crystal  symmetry  theory  volume [Å³ per atom]  measured
Mn11ZnO16  C222, No. 21  r2SCAN+U  11.2  -
Ga3PtBa2  Fmmm, No. 69  r²SCAN  27.9  -
Sr4P2Te  Fd-3m, No. 227  r2SCAN+rVV10  39.3  -
Sc6Si2SeS3  C2/m  r²SCAN  19.2  -
RhZnCsF6  Imma, No. 74  r²SCAN  15.8  -
Os3Ca2B5  C2, No. 5  r²SCAN  14.0  volume = 14.06 Å³/atom (diffraction)
AmCuF6  Fm-3m, No. 225  r²SCAN  17.7  -
CrTiO3  P1  r2SCAN+U  10.2  -
RuNb2Hf2  I4/mmm, No. 139  r²SCAN  18.2  -
C11H15ClN4O2  P-1, No. 2  r2SCAN+rVV10  8.7  -
Cr5SiB2  I4/mcm, No. 140  r²SCAN  10.4  -
Mg5Bi  R32  r²SCAN  23.8  -